TeO3 (R-3c), +3% uniaxial strain along [0001] by PBEsol (remark: without LO-TO splitting) => highest-frequency Γ mode without LO–TO splitting 779 cm^-1
Ca10CuAg intermetallic (I4/mmm), +2.4% biaxial strain parallel to (110) by SOGGA11 => atomic volume 42.9 Å³ per atom
GaPV2O8 (C2/m) by WC (remark: doubtful: it includes the strain energy of another functional's geometry) => formation enthalpy -2.08 eV per atom
calcium gold nitride Ca2AuN (R-3m) by HSE06 => atomic volume 20.5 Å³ per atom [measured: Ca2AuN (Cmcm): volume 19.89 Å³/atom (diffraction)]